DFT results

formula & symmetry & system & method & remark & result & lab value \\
\hline
Cu4 Pd3 Zr1 & #229 & - & r2SCAN & - & D(E) averaged from about 0.4 eV below to about 0.4 eV above E$_F$ 0.402 states/eV per atom & - \\
Cd2 Cl1 P3 & #15 & - & PBEsol & - & computed band gap E$_g$ 1.1 eV & band gap 1.87 eV (powder) \\
Au6 Cd1 S2 Se4 Zr1 & #1 & - & PBEsol & - & average bond length from S to its 3 closest atoms 2.464 Å & - \\
O3 Y2(0001) surface & #167 & 10.0 Å film & LDA & - & valence band maximum below the vacuum level 3.8 eV & - \\
ordered Sn$_{0.75}$Ge$_{0.25}$C & - & 2D form & PET-OMat-S (machine-learned potential) & - & mean 2D Young's modulus 103.3 N/m & - \\
In1 Li1 & #221 & neutral Li-on-In antisite, 32-atom cell & LDA & - & D(E) averaged from about 0.4 eV below to about 0.4 eV above E$_F$ 0.293 states/eV per atom & - \\
ordered Mo$_{0.75}$W$_{0.25}$S$_2$ & #44 & neutral S vacancy (site 2 of 4), 24-atom cell, from the pure elements & LDA & doubtful: it includes the strain energy of another functional's geometry & defect formation energy 3.5 eV & - \\
Al7 Te10 & #155 & neutral Li interstitial defect, 34-atom cell & LDA & - & computed largest E$_g$ near the Fermi energy 1.431 eV; computed occupied-unoccupied gap 0.000 eV & - \\
Heusler FeCo$_2$In & - & - & PW91 & doubtful & D(E) averaged from about 0.2 eV below to about 0.2 eV above E$_F$ 0.357 states/eV per atom; spin polarisation in the vicinity of the Fermi level 12.89 % & - \\
N1 Ti1 Zr1 & #31 & neutral Ti-on-Zr antisite, 24-atom cell, from the pure elements & PBE & - & defect formation energy 0.0 eV & - \\
Al1 La2 O6 Sc1 & #148 & Cd dopant on an Al site, 1 in 4 & PBEsol & - & unit-cell edge length a 5.609 Å; c-axis length 13.58 Å; ⟨d⟩ from the doped site to its 6 NNs 2.148 Å; change in cell volume per atom 3.584 % & - \\
delta-TiH2 & Fm-3m & (111) surface, 23.0 Å film & r2SCAN & - & work function 4.1 eV & - \\
ordered Sc$_{0.75}$In$_{0.25}$N & #13 & - & AM05 & - & computed largest E$_g$ near the Fermi energy 1.007 eV; computed occupied-unoccupied gap 1.007 eV & - \\
Ir1 Mn3(0001) surface & #194 & 4.0 Å film & r2SCAN & doubtful: it includes the strain energy of another functional's geometry & specific surface energy 2.8 J/m² & - \\
Ge8 Li1 N12 Na3 & #8 & - & PET-OMat-S (machine-learned potential) & - & cell volume per atom 12 Å³/atom & - \\
Ge1 S2 Se2 Sn1 & #6 & 2D form, 1 layer & PBE+D3(BJ) & - & computed band gap E$_g$ 0.4 eV & - \\
Pt1 Sb2(10-10) surface & #164 & 3.5 Å film & PET-OMAD-S (machine-learned potential) & - & specific surface energy 0.8 J/m² & - \\
La1 Pd2 Sb2(100) surface & #129 & 7.0 Å film & r2SCAN & - & specific surface energy 0.8 J/m² & - \\
Hf3CN2 & I4/mmm & neutral O interstitial, 30-atom cell & r2SCAN & - & D(E) averaged from about 0.4 eV below to about 0.4 eV above E$_F$ 0.196 states/eV per atom & - \\
Co1 Ge1 Pd1(100) surface & #129 & 8.9 Å film & PBEsol & - & ⟨d$_{NN}$⟩ 2.390 Å; geometric slab thickness excluding atomic radii 7.379 Å; shortest interatomic distance 2.319 Å & - \\
C2 Mo1 Ta2 Ti1 & #156 & - & PBEsol & - & D(E) averaged from about 0.4 eV below to about 0.4 eV above E$_F$ 0.522 states/eV per atom & - \\
chalcopyrite AgGaSe$_2$ & - & S dopant on a Se site, 1 in 16 & PBE & - & computed largest E$_g$ near the Fermi energy 0.238 eV; computed occupied-unoccupied gap 0.238 eV & undoped AgGaSe2 (chalcopyrite, I-42d): band gap 1.8 eV (298 K) \\
ordered Cd$_{0.25}$Zn$_{0.75}$O(11-20) surface & #156 & 8.4 Å film & LDA & - & valence band maximum below the vacuum level 6.3 eV & - \\
Al2 As5 Ga1 In2(11-20) surface & #160 & 8.3 Å film & PBEsol+D3(BJ) & - & valence band maximum below the vacuum level 5.1 eV & - \\